Computed values

Compound & Symmetry & System & Method & Average volume per atom [Å3/atom] & measured \\
\hline
beta-SrSi2 & I41/amd & - & PET-OMat-S (machine-learned potential) & 23.0 & volume 22.63 Å³/atom (diffraction) \\
Ruddlesden-Popper Sr$_{2}$SnO$_{4}$ & I4/mmm & - & PBE & 15.7 & - \\
TaSi$_{5}$Ge$_{6}$ & P$\bar{4}$m2 & - & GFN1-xTB (tight binding) & 22.8 & - \\
CaBi2Pb & P4/mmm & -0.5% uniaxial strain along [100] & r2SCAN & 30.7 & - \\